Simulation summary

| Compound | Space group | System | Theory | Remark | Result | measured |
|---|---|---|---|---|---|---|
| GaInPSb | No. 160 | - | PET-MAD-S 1.6 (machine-learned potential) | - | formation energy -0.24 eV per atom | - |
| KRb3F8 | Immm | - | DFT-PBEsol | - | volume 18.0 Å³ per atom | - |
| VRh3 | R-3m | - | revTPSS | - | density of states within about 0.4 eV of the Fermi level 0.722 states/eV per atom | - |
| PdSc2Mg2 | No. 139 | - | DFT-PBEsol | - | elastic constant C33 71.45 GPa; elastic constant C44 47.54 GPa; Poisson's ratio (Hill average) 0.268; longitudinal speed of sound in a polycrystal 5.094 km/s; transverse speed of sound in a polycrystal 2.867 km/s; elastic Debye temperature 345.4 K | - |
| Ga2SeTe2 | Imm2 | +1% biaxial strain in the (001) plane | DFT-HSE06 | - | calculated band gap 1.90 eV | unstrained Ga2SeTe2 (defect zincblende with ordered vacancy planes, F-43m): band gap = 1.22 eV (optical transmission and reflectance) |
| VTiGe | No. 59 | - | DFT-PBEsol | - | volume 14.6 Å³ per atom | - |
| LaZn3Si | P4mm | - | DFT (LDA) | doubtful: it includes the strain energy of another functional's geometry | formation energy -0.40 eV per atom | - |
| scrutinyite (PbO2) | - | - | PET-MAD-S 1.6 (machine-learned potential) | without LO-TO splitting | highest zone-center phonon frequency 621 cm⁻¹ | PbO2 (P42/mnm): highest zone-centre phonon = 653 cm⁻¹ (Raman) |